{"compound": "wolframite-type zinc tungsten oxide", "method": "r2SCAN", "volume per atom [Å³/atom]": 11, "experimental value": "volume 11.03 Å³/atom (diffraction)"}
{"compound": "La₈P₄Se₂S", "space_group": "No. 12", "system": "-1.6% [010] uniaxial strain", "method": "HSE12+SOC", "electronic density of states near the Fermi level (within about 0.4 eV) [states/eV per atom]": 0.363}
{"compound": "Y₈Te₃", "space_group": "No. 12", "system": "biaxial ε_∥ = +1%, (100) plane", "method": "r2SCAN", "longest Y bond length in the first coordination shell [angstrom]": 4.157, "strain along the (100) plane normal [%]": -0.681}
{"compound": "Sc₂IrCo", "space_group": "No. 225", "method": "PET-OMat-S (machine-learned potential)", "volume per atom [Å³/atom]": 16}
{"compound": "C₃H₆N₈", "space_group": "No. 2", "method": "r²SCAN+D3(BJ)-ATM", "volume per atom [Å³/atom]": 8, "experimental value": "volume 8.57 Å³/atom (150 K, diffraction)"}
{"compound": "GaAl₂As₃", "space_group": "No. 156", "system": "biaxial ε_∥ = +2.4%, (0001) plane", "method": "r2SCAN", "volume per atom [Å³/atom]": 24}
{"compound": "ordered Si₀.₅Ge₀.₅", "space_group": "No. 187", "method": "PBEsol", "volume per atom [Å³/atom]": 21}
{"compound": "ordered Mg₀.₂₅Zn₀.₂₅Hg₀.₅Te", "space_group": "No. 121", "system": "(001)-plane biaxial strain: +3%, cell clamped out of plane", "method": "HSE06", "calculated lowest direct bandgap [eV]": 0.955, "E_strained − E_unstrained [meV/atom]": 15.51, "average in-plane stress (tensile positive) [GPa]": 2.378}
{"compound": "ZrSnS₂Se₂", "space_group": "No. 156", "system": "biaxial ε_∥ = -1.2%, (0001) plane", "method": "r²SCAN+D3(BJ)", "effective mass of electrons [m_e]": 0.44}
{"compound": "NbPt₆Sn", "space_group": "No. 123", "method": "PET-OMat-S (machine-learned potential)", "compression modulus [GPa]": 206}
{"compound": "NiPd₄In", "space_group": "No. 65", "system": "under an applied pressure of 6 GPa", "method": "HSE06", "electronic density of states near the Fermi level (within about 0.2 eV) [states/eV per atom]": 0.265, "near-E_F spin polarization [%]": -1.86, "largest local magnetic moment (spin contribution) [μ_B]": 0.980}
{"compound": "Sr₃SnS", "space_group": "No. 221", "method": "PET-OMat-S (machine-learned potential)", "v_L (polycrystal) [km/s]": 3.794, "S-wave velocity of the polycrystalline material [km/s]": 2.276, "θ_D from elastic constants [K]": 226.4}